Compound	Space group	Case	Method	Calculated band-gap energy [eV]	expt.
Ba2NaReO6	#225	-	HSE06	3.14	-
HfSn2S5Se	-	two-dimensional crystal, biaxially strained in plane by +0.75%	HSE06@PBE	1.56	-
Ru2RhCo	#25	-	r2SCAN	0.00	-
TiGe	#216	lattice parameters set to SnGe values	HSE06	0.85	-
InGa3Se4	#156	-	rev-vdW-DF2	0.55	-
berndtite (stannic sulfide)	#164	-	LDA	0.92	band gap = 2.3 eV (hexagonal)
Nb2Ge	#164	-	PBE	0.00	Nb2Ge (phase not stated): band gap = 0 eV (a metal, no gap)
GeSi3C3Sn	#25	-	PBE+D3(BJ)	0.00	-
BaFe2HfO6	#146	-	HSE06	3.39	-
Sc2In2AlN5	#160	-	rev-vdW-DF2	0.97	-
HfZrS4	#10	-	HSE06@PBE	1.61	-
GeBi2S2Te2	-	two-dimensional crystal	PBE+SOC	0.00	-
Hf2Ta2NbC5	#166	biaxial ε_∥ = -2%, (0001) plane	PBEsol	0.00	-
Co2Pd	#71	biaxial ε_∥ = +3%, (001) plane	r2SCAN	0.00	-
TaRuN	#129	-	AM05	0.00	-
OsSbS	#14	+4.5% [100] uniaxial strain, lateral dimensions fixed	PBEsol	0.91	unstrained OsSbS (P21/c): band gap = 1.2 eV (powder, 300 K, handbook value)